Computed values

When Tl2Ge2O7 [Fd-3m] is calculated with r²SCAN+rVV10, the bulk modulus B is 214 GPa.

We ran r²SCAN+rVV10 on CdGe2I6 [P-31m] and found that its net magnetic moment μ is 0.00 μB/atom.

We ran a Pourbaix diagram (r²SCAN, with tabulated energies of ions and oxides) on Os2Sr3O9 [R-3m] (pH: 7) and found that its aqueous decomposition free energy ΔG_pbx at 1.23 V and pH 7 is 0.28 eV per atom, its mole fraction of constituent elements other than O and H leached or evolved as gas at 1.23 V, pH 7 is 100 % and its Pilling–Bedworth ratio for the O-containing solids formed at pH 7 and 1.23 V is 0.0.

When CrSF [Pmmn] is calculated with r²SCAN+rVV10, the theoretical band gap is 0.99 eV.

We ran r²SCAN on MgZr2N3 [Pnma] and found that its theoretical density is 5.95 g cm⁻³, its energy relative to the most stable decomposition products is 5 meV atom⁻¹, its crystal binding energy relative to isolated atoms is 6.32 eV per atom and its total density of states (TDOS) at EF is 0.16 per eV per atom.

We ran r²SCAN+rVV10 on Au3Rb3P2 [R-3m] and found that its formation enthalpy is -0.55 eV per atom.

We ran r²SCAN on HoPtGe [Pnma] and found that its shear modulus μ is 61 GPa and its Young's modulus (Y) is 158 GPa.

When Cd2HgMgTe4 [I-42m] is calculated with r²SCAN's bands fitted to HSE06's (with spin-orbit coupling), the HSE06 band gap of the underlying bands, including spin–orbit coupling is 1.32 eV.